## LiSbS3 in R3c
PET-OMAD-S (machine-learned potential) results
compression modulus: 49 GPa

## Mg2Zn3O5 in I-4m2
rigid-ion Morse (force field) results
compression modulus: 139 GPa

## GeC3O8 in C2, #5
PBEsol results
compression modulus: 91 GPa

## rock-salt SnS in Fm-3m
PBEsol results
compression modulus: 62 GPa
experimental value: SnS (Pnma): bulk modulus 36.6 GPa (synchrotron powder XRD under pressure)